In4SSeTe2 (P3m1, No. 156), +1.5% biaxial strain in the (0001) plane
functional: vdW-DF-C09
strain energy: 2.613 meV per atom
average in-plane stress (tensile positive): 0.878 GPa

beta-silver telluride, +1.5% biaxial strain in the (001) plane, other dimensions held
functional: PBEsol
density of states within about 0.4 eV of the Fermi energy: 0.147 states/eV per atom
strain energy: 4.506 meV per atom
average in-plane stress (tensile positive): 2.117 GPa

ordered Hf0.5Zr0.5N (P-6m2, No. 187), +2.4% biaxial strain in the (0001) plane, other dimensions held
functional: PBE
remark: doubtful
average vF: 4.492 10⁵ m/s

As2Cd2Sr (P-3m1, No. 164), +3% uniaxial strain along [1-100]
functional: GW (G₀W₀@PBE)
calculated smallest direct gap: 0.568 eV

Ga2TeSe (Fmmm), +0.5% biaxial strain in the (001) plane
functional: PBE
lattice parameter a: 6.596 angstrom
lattice constant b: 11.39 angstrom
c lattice constant: 11.40 angstrom
density ρ: 5.367 g/cm^3
mean nearest-neighbour (NN) spacing: 2.730 angstrom
smallest first-neighbour distance of gallium: 2.475 angstrom

Ag2KPS4 (I-42m, No. 121), +3% biaxial strain in the (100) plane, other dimensions held
functional: PBEsol
lowest Γ-point phonon frequency excluding acoustic modes (imaginary reported as negative): 21.87 cm⁻¹
average electronic part of the relative permittivity: 6.024
long-wavelength index of refraction (isotropic average): 2.454

1T-tin diselenide (P-3m1, No. 164)
functional: PBE+D3(BJ)
calculated smallest direct gap: 0.807 eV
observed: smallest direct gap = 1.62 eV (optical measurement)

Pb3Hf2SnO9 (P4mm)
functional: PBE
remark: doubtful: it includes the strain energy of another functional's geometry
formation enthalpy: -2.1 eV/atom

HgSeTeZn (P3m1, No. 156)
functional: PBEsol
lowest Γ-point phonon frequency excluding acoustic modes (imaginary reported as negative): 30.84 cm⁻¹

Cd2SSe (Cm), Cm order with 56% unlike pairs
functional: PBE
calculated band gap: 0.7 eV

GeLi2Se6W (R3, No. 146), on the lattice of Li2GeWS6
functional: rev-vdW-DF2
density of states within about 0.2 eV of the Fermi energy: 0.272 states/eV per atom

ordered Ge0.1Si0.9 (I-4m2, No. 119)
functional: PBE
calculated smallest direct gap: 0.519 eV

AuITe2 (Pmma, No. 51), +0.5% uniaxial strain along [001]
functional: r2SCAN
strain energy: 0.086 meV per atom
uniaxial tensile stress (negative in compression): 0.185 GPa

LiAgCSe3 (Cc)
functional: PBE
calculated smallest direct gap: 1.253 eV

AuScSTe (R3m)
functional: LDA
volume per atom: 25 Å³ per atom

ordered AlP0.5As0.5 (Pmn21, No. 31)
functional: PET-OMat-S+D3(BJ) (machine-learned potential)
lowest Γ-point phonon frequency excluding acoustic modes (imaginary reported as negative): 83.09 cm⁻¹

AgGa2LiS4 (I-42m, No. 121)
functional: rSCAN
remark: doubtful
direction-averaged hole mass mh (harmonic mean): 0.881 m0

As2STe2 (R3m, No. 160)
functional: PBE+D3(BJ)
density ρ: 6.036 g/cm^3
mean nearest-neighbour (NN) spacing: 2.730 angstrom
lattice parameter a: 3.920 angstrom
c lattice constant: 27.11 angstrom
average As-site bond length (first coordination sphere): 2.810 angstrom

N5Nb3V2 (Amm2, No. 38), +1% biaxial strain in the (100) plane
functional: PBEsol
volume per atom: 10 Å³ per atom

WReO6 (P4/mmm), -1.5% biaxial strain in the (110) plane
functional: PET-MAD-S 1.6 (machine-learned potential)
volume per atom: 13 Å³ per atom

MoNiSi (F-43m, No. 216)
functional: PBE
net magnetization: 0.5 μ_B/atom

ordered Ga0.4Al0.6P (I-4m2, No. 119), at 6 GPa
functional: HSE06
calculated band gap: 2.2 eV

Ag3Ni (Pm-3m, No. 221)
functional: EAM (force field)
bulk modulus: 118 GPa

WTiS3Se (P3m1)
functional: rev-vdW-DF2
volume per atom: 19 Å³ per atom

TaVS5 (Pm), at 1.5 GPa
functional: LDA
density of states within about 0.2 eV of the Fermi energy: 0.475 states/eV per atom

AlCu (Pm-3m, No. 221)
functional: PBE
volume per atom: 13 Å³ per atom
observed: AlCu (C2/m): volume = 14.03 Å³/atom (diffraction)

Cd3Ga2SnO8 (Cm), +1% biaxial strain in the (100) plane
functional: MACE-MPA-0 (machine-learned potential)
volume per atom: 14 Å³ per atom

hcp Pd (P63/mmc)
functional: r2SCAN
volume per atom: 15 Å³ per atom
observed: Pd (Fm-3m): volume = 14.75 Å³/atom (diffraction)

AgMn4O8 (R-3m, No. 166), +0.8% uniaxial strain along [11-20]
functional: PBEsol
maximum spin magnetic moment on a single atom: 2.615 μ_B
strain energy: 0.481 meV per atom
uniaxial tensile stress (negative in compression): 1.796 GPa

Ba4SnZr5O15 (Cmmm)
functional: r²SCAN+rVV10
calculated smallest direct gap: 3.501 eV

GaPbPt6 (P4/mmm, No. 123)
functional: PET-OMAD-S (machine-learned potential)
G_VRH: 51.79 GPa
Young's modulus (Voigt–Reuss–Hill average): 142.7 GPa
C11: 244.8 GPa
C12: 177.5 GPa
C13: 162.1 GPa
C33: 251.5 GPa

AgAsO4Rb2 (P21/m, No. 11)
functional: PBEsol
volume per atom: 18 Å³ per atom